When CaSc2O4 (space group Pnma) (compare: mixture) is calculated with DFT-LDA, the volume in LDA is 11.16 Å³ per atom and the formation energy in LDA is -3.783 eV per atom. When it is measured, the volume is 12.20 Å³/atom (diffraction). We ran HSE on KTlGeTe5 (space group I4/mcm) and found that its theoretical least direct gap is 0.33 eV and its theoretical band gap with spin-orbit coupling is 0.14 eV. We ran the study of adsorption in HSE06 (starting from r²SCAN+rVV10's structures) on the (11-20) surface of ZnInAsSe (space group R3m) and found that its adsorption energy of H by HSE06 is 0.51 eV. We ran HSE on CrZrSbO6 (space group P42nm) and found that its largest atomic moment is 2.47 μB, its magnetisation is 0.00 T and its lead of parallel spins over the best other order is -2 meV per magnetic atom. We ran r²SCAN on NaYIrO4 (space group Amm2) and found that its shear modulus is 65 GPa and its Young's modulus is 167 GPa. When V2As4O15 (space group P21) is calculated with HSE, the theoretical least direct gap is 3.73 eV. We ran r²SCAN on CuGe12Si16Sb3 (space group P1) and found that its net moment is 0.00 μB/atom. When CdP2 (space group Pna21) is calculated with r²SCAN+rVV10, the density is 4.18 g/cm³, the energy above competing phases is -29 meV/atom and the cohesive energy is 2.98 eV/atom. In experiments on CdP2 (Pna21), the density is 4.19 g/cm³ (α, single crystal, directly measured density). We ran r²SCAN on Hf3Co8Cu (space group R3m) and found that its energy of the cheapest swap of two unlike atoms is -0.77 eV. When Ni7Ge (space group Cmmm) is calculated with r²SCAN, the net moment is 0.45 μB/atom. We ran the study of doping limits (r²SCAN, against HSE06's band edges) on Cu2CdSiSe2S2 (space group C2) and found that its n-type doping limit below the conduction-band bottom is 0.92 eV, its p-type doping limit above the valence-band top is 0.12 eV and its higher doping limit is 0.92 eV. When 2H-GaP is calculated with r²SCAN+rVV10, the net moment is 0.00 μB/atom. When ZnMoTeO6 (space group P21212) is calculated with a hybrid's calculation of manganese's light (HSE06 ΔSCF on r²SCAN+U's structure, scaled to measurement), the energy of Mn²⁺'s emission is 1.881 eV. We ran r²SCAN on PtIn(31-1) (space group C2/m) and found that its surface energy is 1.15 J/m2. We ran r²SCAN on Zr2Ni3 (space group Fdd2) and found that its bulk modulus is 157 GPa. When SrO2 (space group Immm) is calculated with r²SCAN, the volume is 15.2 Å³/atom. As measured, SrO2 (I4/mmm) has a volume of 13.76 Å³/atom (diffraction).